When Cr3F7 (Cmcm) is calculated with r2SCAN+U, the cell volume per atom is 14.7 A^3/atom.
When NiHf<sub>2</sub> (I4/mcm) is calculated with GGA-PBE, the total magnetic moment per atom is 0.00 Bohr magnetons per atom.
We ran r²SCAN on VLi<sub>2</sub>S<sub>2</sub> (P-3m1) and found that its mass density is 2.79 g/cm³, its energy above the convex hull of competing phases is 73 meV atom⁻¹ and its atomization energy per atom is 4.11 eV per atom.
We ran r²SCAN on ZrSc<sub>6</sub>As<sub>3</sub> (P6<sub>3</sub>mc) and found that its cell volume per atom is 21.0 A^3/atom.
When monoclinic sodium hydroxide (P2<sub>1</sub>/m) is calculated with r²SCAN, the bulk modulus B is 19 GPa.
We ran r2SCAN+rVV10 on ordered Cs<sub>0.5</sub>K<sub>0.5</sub>H (I4<sub>1</sub>/amd) and found that its total magnetic moment per atom is 0.00 Bohr magnetons per atom.
When KBeF3 (Pnma) is calculated with r2SCAN+rVV10, the total magnetic moment per atom is 0.00 Bohr magnetons per atom.
We ran r²SCAN on STO (SrTiO<sub>3</sub>) (R3m) and found that its cell volume per atom is 12.0 A^3/atom. In experiments on SrTiO3 (Pm-3m), the volume is 11.85 Å³/atom (diffraction).
When MnNaB<sub>2</sub>O<sub>5</sub> (P1) is calculated with r2SCAN+U, the calculated electronic band gap is 2.11 eV.
We ran HSE on Ti<sub>2</sub>GeO<sub>6</sub> (C2) and found that its calculated minimum direct energy gap is 5.61 eV, its mass density is 2.74 g/cm³ and its energy above the convex hull of competing phases is 51 meV atom⁻¹.
When NiNa<sub>5</sub>S<sub>4</sub> (P2<sub>1</sub>/m) is calculated with r²SCAN, the calculated electronic band gap is 0.85 eV.
When Mo<sub>3</sub>Al<sub>4</sub>O<sub>3</sub>N<sub>6</sub> (P321) is calculated with r²SCAN, the formation enthalpy is -1.65 eV per atom.
We ran r²SCAN on TlPt<sub>2</sub>La (Pmma) and found that its cell volume per atom is 22.9 A^3/atom.
We ran r2SCAN+rVV10 on Cs<sub>3</sub>FrCl<sub>4</sub> (Im-3m) and found that its total magnetic moment per atom is 0.00 Bohr magnetons per atom.
When NaLu4O4I5 (Pm) is calculated with GGA-PBE, the formation enthalpy is -2.38 eV per atom.
We ran GGA-PBE on YCI (C2/m) and found that its mass density is 4.63 g/cm³, its energy above the convex hull of competing phases is -23 meV atom⁻¹, its atomization energy per atom is 5.34 eV per atom and its DOS(E<sub>F</sub>) is 0.31 per eV per atom.
We ran r²SCAN on TiMoSn (P63/mmc) and found that its formation enthalpy is 0.04 eV per atom.
When ZnFe<sub>3</sub> (Pm-3m) is calculated with r²SCAN, the mass density is 8.00 g/cm³, the energy above the convex hull of competing phases is 25 meV atom⁻¹, the atomization energy per atom is 3.85 eV per atom and the DOS(E<sub>F</sub>) is 0.67 per eV per atom.
When K<sub>3</sub>BSe<sub>3</sub> (P2<sub>1</sub>/m) is calculated with r2SCAN+rVV10, the mass density is 2.98 g/cm³, the energy above the convex hull of competing phases is 14 meV atom⁻¹ and the atomization energy per atom is 3.52 eV per atom.
We ran HSE on SnInZnN<sub>3</sub> (C222) and found that its calculated electronic band gap is 0.89 eV.
We ran r2SCAN+rVV10 on CdEuBr<sub>4</sub> (P2/m) and found that its cell volume per atom is 32.0 A^3/atom.
We ran r²SCAN on PdCs<sub>2</sub>C<sub>2</sub> (P-3m1) and found that its cell volume per atom is 29.5 A^3/atom. When it is measured, the volume is 29.02 Å³/atom (diffraction).
We ran r²SCAN on MgNaP (P4/nmm) and found that its mass density is 2.04 g/cm³, its energy above the convex hull of competing phases is -100 meV atom⁻¹ and its atomization energy per atom is 2.82 eV per atom.
When SnLa (Pm-3m) (non-spin-polarized) is calculated with r²SCAN, the mass density is 6.83 g/cm³, the atomization energy per atom is 4.32 eV per atom and the DOS(E<sub>F</sub>) is 1.37 per eV per atom.
When TaHf<sub>2</sub>MgN<sub>5</sub> (Cm) is calculated with r2SCAN+rVV10, the cell volume per atom is 12.6 A^3/atom.
When Al<sub>2</sub>MnTc (Fm-3m) is calculated with r²SCAN, the total magnetic moment per atom is 0.00 Bohr magnetons per atom.
When BaAgSF (P4/nmm) is calculated with HSE, the cell volume per atom is 21.2 A^3/atom.
When ZrZn<sub>2</sub>Sr<sub>2</sub>N<sub>4</sub> (R-3m) is calculated with HSE, the calculated minimum direct energy gap is 2.43 eV.
We ran r2SCAN+U on Mn<sub>3</sub>Li<sub>2</sub>O<sub>2</sub>F<sub>4</sub> (P-4m2) and found that its calculated electronic band gap is 1.86 eV.
We ran GGA-PBE on RbTiSe2 (R-3m) and found that its mass density is 4.70 g/cm³, its atomization energy per atom is 3.98 eV per atom and its DOS(E<sub>F</sub>) is 0.35 per eV per atom.
When CoVO3 (Pnma) is calculated with r²SCAN, the total magnetic moment per atom is 0.00 Bohr magnetons per atom.
We ran r2SCAN+U on W<sub>2</sub>Rb<sub>3</sub>F<sub>9</sub> (R3m) and found that its formation enthalpy is -2.74 eV per atom.